formula  symmetry  system  theory  remark  result  expt.
Zn2GaTaN4 (101) surface  I-4, #82  -  DFT (r2SCAN)  may be polar  surface energy σ 1.91 J/m2  -
AgSe  Pbca, #61  -  DFT (r2SCAN)  -  mass per unit volume 6.74 g cm⁻³; formation energy with respect to competing phases 31 meV atom⁻¹; cohesive energy 2.78 eV atom⁻¹  -
Na4CrSbO6  C2  -  r2SCAN+U  -  elastic shear modulus 69 GPa; Young's modulus 170 GPa  -
CaZnSbH  R-3m, #166  -  DFT (r2SCAN)  -  formation enthalpy -0.54 eV atom⁻¹  -
ZnPdIn2Te4  I-42m, #121  -  hybrid DFT (HSE06)  -  calculated Eg (direct) 0.08 eV  -
Th3PoO8  R-3m  (0001) surface  DFT (r2SCAN)  -  surface energy σ 0.83 J/m2  -
α-Ga2O3  R-3c  -  r2SCAN+U  -  calculated bandgap 3.55 eV  band gap = 5.1 eV (α, corundum)
ZnBeSiO4 (11-20) surface  R3, #146  -  DFT (r2SCAN)  -  surface energy σ 1.40 J/m2  -
Tl3Ta2O6  P63/mcm, #193  -  r2SCAN+rVV10  -  transparency bandwidth above the lowest plasmon energy 0.00 eV; energy width of the hyperbolic regime 1.45 eV; C*ab 4; lightness L* 72; a* value 0.00; CIELAB b* 4  -
BaCa2Bi3  P4/mmm, #123  -  rev-vdW-DF2  -  formation enthalpy -0.81 eV atom⁻¹  -
HgGaAlSiAs4  Pc, #7  -  Boltzmann equation in r2SCAN+rVV10  -  Wigner coherence term as a fraction of the total lattice thermal conductivity at 300 K (r2SCAN, Boltzmann transport) 1.66 %; highest-to-lowest directional ratio of lattice thermal conductivity κl at 300 K obtained by solving the BTE with r2SCAN force constants 1.40; minimum over directions of the lattice thermal conductivity κl at 300 K from r2SCAN Boltzmann transport 4.58 W/mK; mean phonon Γ/ω at 300 K (r2SCAN BTE) 0.95 %; Tr(κL)/3 at 300 K from DFT (r2SCAN) and the Boltzmann transport equation 5.35 W/mK; mean phonon thermal conductivity κph at 300 K and 50 nm grain size calculated using r2SCAN with van der Waals corrections 1.8 W/mK  -
MgIr2Sn2  Pmmn, #59  -  DFT (r2SCAN)  -  average volume per atom 18.8 Å³ per atom  -
ordered Ga0.5Al0.5N  P3m1, #156  -  DFT (r2SCAN)  -  incompressibility 204 GPa  -
Hf3SiN  Cmcm, #63  -  DFT (r2SCAN)  -  average volume per atom 15.8 Å³ per atom  -
Pb3As4O9  R3m, #160  -  hybrid DFT (HSE06)  -  formation enthalpy -1.19 eV atom⁻¹  -
Cu4TiS4  I-42m, #121  -  hybrid DFT (HSE06)  -  calculated Eg (direct) 2.80 eV; mass per unit volume 4.48 g cm⁻³; formation energy with respect to competing phases -63 meV atom⁻¹  -
KCoO2  I-42d, #122  -  r2SCAN+U+rVV10  -  average volume per atom 14.5 Å³ per atom  KCoO2 (P4/nmm): volume = 14.36 Å³/atom (diffraction)
CoAl5(BO3)6  P-1  temperature: 300  hybrid DFT (HSE06)  -  c-axis κl at T = 300 K obtained by solving the BTE at the HSE06 level 31.53 W/mK  -
MgSe2  Pnnm, #58  temperature: 300  Boltzmann equation in r2SCAN+rVV10  -  Tr(κL)/3 at 300 K from DFT (r2SCAN) and the Boltzmann transport equation 6.57 W/mK; smallest principal value of the lattice thermal conductivity tensor at 300 K from r²SCAN with van der Waals interactions 4.92 W/mK; lattice thermal conductivity anisotropy κ_max/κ_min at 300 K (dispersion-corrected r2SCAN) 1.8; average frequency-normalised phonon broadening at 300 K from r2SCAN including dispersion interactions 1.6 %; Wigner coherence term as a fraction of the total lattice thermal conductivity at 300 K (r2SCAN, Boltzmann transport) 1.59 %  -
Ra8Hg4Sn3Bi  P4/mmm, #123  -  isotropic Eliashberg theory in r2SCAN  -  isotropic Eliashberg Tc (r2SCAN) 0.7 K  -
Cu2Ti3O8  C2/m, #12  -  r2SCAN+U  -  mean free path at which the normalized cumulative κph reaches 0.5 at 300 K in r²SCAN+U BTE calculations 14.5 nm; 4-phonon to total scattering rate ratio τ_4ph⁻¹/τ_tot⁻¹ for heat-carrying modes (phonon BTE, r2SCAN+U, 300 K) 13.4 %  -
CaHgTi2O6  R3, #146  -  DFT (r2SCAN)  -  average volume per atom 11.4 Å³ per atom  -
Mn2Co3Si2  Immm  -  DFT (r2SCAN)  -  average volume per atom 12.0 Å³ per atom  -
WC-type TaAs  -  wavelength: 1240, thickness: 10  r2SCAN+rVV10, from the optical spectrum  -  conduction-electron plasma energy 1.92 eV  -
Hf7Cu10  Cmce  (010) surface  DFT (r2SCAN)  -  surface energy σ 2.07 J/m2  -
Ta5Nb2 (21-31) surface  P6/mmm, #191  -  DFT (r2SCAN)  -  work function 3.83 eV  -
LaCeCuO4  P3m1, #156  temperature: 300, grain: 50  Boltzmann equation in the hybrid HSE06  -  HSE06-BTE ⟨κl⟩ at 300 K 5.32 W/mK; HSE06 Boltzmann-transport lattice thermal conductivity κl along the poorest-conducting direction at 300 K 5.10 W/mK; HSE06 Boltzmann-transport lattice thermal conductivity anisotropy (highest/lowest direction) at 300 K 1.06; average phonon broadening relative to mode frequency at 300 K from the BTE with the HSE06 hybrid functional 3.08 %; wave-like tunneling fraction of κL at 300 K from the Boltzmann transport equation with HSE06 4.63 %; average lattice thermal conductivity at 300 K for a grain size of 50 nm (HSE06) 2.9 W/mK  -
CuHg2AlTe4  I-4  temperature: 300  DFT (r2SCAN)  -  c-axis lattice thermal conductivity at 300 K from the Boltzmann transport equation with r2SCAN 1.17 W/mK  -
YThB5 (11-1) surface  P21/c, #14  -  DFT (r2SCAN)  -  surface energy σ 1.54 J/m2  -
MgHf2N3  P63/mmc  -  DFT (r2SCAN)  -  incompressibility 212 GPa  -
Fe2Al  I4/mmm, #139  -  DFT (r2SCAN)  -  formation enthalpy -0.20 eV atom⁻¹  -
Cd2Te3O8  C2/c, #15  temperature: 300  DFT (r2SCAN)  -  lattice thermal conductivity along the most conductive direction at 300 K (BTE, r2SCAN) 1.90 W/mK; lattice contribution to the thermal conductivity at 300 K (directional average, single isotope per element, r2SCAN + BTE) 1.33 W/mK; proportion of heat-carrying phonon scattering due to four-phonon interactions in an r2SCAN BTE calculation at 300 K 16.8 %; cutoff MFP giving half of the total lattice thermal conductivity at 300 K by the BTE with the r2SCAN meta-GGA 13.9 nm; BTE-calculated LTC along the a axis at 300 K using r2SCAN 1.52 W/mK; BTE-calculated b-direction phonon thermal conductivity κph at 300 K in r2SCAN 1.08 W/mK  -